{"compound": "NaLiS2", "space_group": "P3m1", "system": "+1% biaxial strain in the (0001) plane", "method": "PBE", "harmonic average of the effective mass of holes over crystal directions [m0]": 1.452, "strain energy Es [meV per atom]": 0.946, "average in-plane stress (σxx + σyy)/2 (tensile > 0) [GPa]": 0.763}
{"compound": "NaLiSe2", "space_group": "P63/mmc", "system": "on the lattice of NaLiS2", "method": "PBEsol", "harmonic average of the effective mass of holes over crystal directions [m0]": 0.526}
{"compound": "WMoSSe3", "space_group": "P3m1", "method": "GFN1-xTB (tight binding)", "harmonic average of the effective mass of holes over crystal directions [m0]": 0.704}
{"compound": "GeSc2S2Te2", "space_group": "I-4m2", "method": "r²SCAN", "remark": "doubtful: the gap is so narrow that the bands may be inverted", "harmonic average of the effective mass of holes over crystal directions [m0]": 0.578}
{"compound": "bixbyite scandia", "system": "+1.12% shear strain between [001] and [110]", "method": "r²SCAN", "remark": "doubtful", "harmonic average of the effective mass of holes over crystal directions [m0]": 1.726}
{"compound": "ZrSiC2", "space_group": "P3m1", "method": "revPBE", "remark": "doubtful", "harmonic average of the effective mass of holes over crystal directions [m0]": 1.180}
{"compound": "Zr3Si5C8", "space_group": "P3m1", "method": "RPBE", "harmonic average of the effective mass of holes over crystal directions [m0]": 0.372}
{"compound": "barium silicide Ba3Si2", "space_group": "P43212", "method": "PBE+D3(BJ)", "harmonic average of the effective mass of holes over crystal directions [m0]": 0.978, "arithmetic mean of the Voigt and Reuss shear moduli [GPa]": 17.44, "Hill-averaged Young's modulus [GPa]": 44.67, "second-order elastic constant C11 [GPa]": 53.27, "second-order elastic constant C12 [GPa]": 20.13}
{"compound": "strontium zirconium lead oxide Sr2ZrPbO6", "space_group": "I4/m", "method": "PBEsol", "remark": "doubtful", "harmonic average of the effective mass of holes over crystal directions [m0]": 1.624}
{"compound": "MgHf2O5", "space_group": "Cmcm", "system": "+1.5% uniaxial strain along [001]", "method": "PBEsol", "remark": "doubtful", "harmonic average of the effective mass of holes over crystal directions [m0]": 1.051}
{"compound": "KScO2", "space_group": "I41/amd", "method": "PBEsol", "remark": "doubtful", "harmonic average of the effective mass of holes over crystal directions [m0]": 2.089}
{"compound": "K2AgI3", "space_group": "P-3m1", "method": "r²SCAN", "remark": "doubtful", "harmonic average of the effective mass of holes over crystal directions [m0]": 1.256}
{"compound": "CdF2", "space_group": "P42/mnm", "method": "PBE+U", "remark": "doubtful", "harmonic average of the effective mass of holes over crystal directions [m0]": 2.875}
{"compound": "nickel thiophosphate (NiPS3)", "space_group": "C2/m", "system": "-1% biaxial strain in the (001) plane", "method": "r²SCAN+rVV10", "harmonic average of the effective mass of holes over crystal directions [m0]": 0.985, "max. atomic spin moment ms [Bohr magnetons]": 1.343, "strain energy Es [meV per atom]": 2.373, "average in-plane stress (σxx + σyy)/2 (tensile > 0) [GPa]": -1.967, "expt.": "unstrained NiPS3 (C2/m): ordered moment = 1.05 μB (for Ni, by neutron diffraction)"}
{"compound": "h-BN", "space_group": "P63/mmc", "system": "-2.25% biaxial strain in the (0001) plane, other dimensions held", "method": "rev-vdW-DF2", "remark": "doubtful", "harmonic average of the effective mass of holes over crystal directions [m0]": 0.904}
{"compound": "monoclinic tungsten(VI) oxide", "space_group": "P21/c", "system": "-1% uniaxial strain along [010]", "method": "PBEsol", "remark": "doubtful", "harmonic average of the effective mass of holes over crystal directions [m0]": 1.850}
{"compound": "Zn2LaSbO6", "space_group": "R-3", "method": "PBE", "harmonic average of the effective mass of holes over crystal directions [m0]": 1.649}
{"compound": "SiMoN2F4", "space_group": "Amm2", "system": "on the lattice of GeMoN2F4", "method": "AM05", "remark": "doubtful", "harmonic average of the effective mass of holes over crystal directions [m0]": 1.959}
{"compound": "Rb4Pd3Ni3S8", "space_group": "C2", "method": "PBEsol", "remark": "doubtful", "harmonic average of the effective mass of holes over crystal directions [m0]": 3.425}
{"compound": "sodium tetrahydrogallate (NaGaH4)", "space_group": "P42/nmc", "method": "AM05", "harmonic average of the effective mass of holes over crystal directions [m0]": 0.901}
{"compound": "Te2V2O9", "space_group": "Fdd2", "method": "PBEsol", "remark": "doubtful", "harmonic average of the effective mass of holes over crystal directions [m0]": 2.728}
{"compound": "MgZnO2", "space_group": "Cm", "system": "+4.5% uniaxial strain along [001], other dimensions held", "method": "r²SCAN", "harmonic average of the effective mass of holes over crystal directions [m0]": 0.957}
{"compound": "copper bismuth fluoride CuBiF4", "space_group": "R-3m", "method": "TPSS", "remark": "doubtful", "harmonic average of the effective mass of holes over crystal directions [m0]": 6.734}
{"compound": "ordered SnS0.25Se1.75", "space_group": "C2", "method": "r²SCAN", "harmonic average of the effective mass of holes over crystal directions [m0]": 0.535}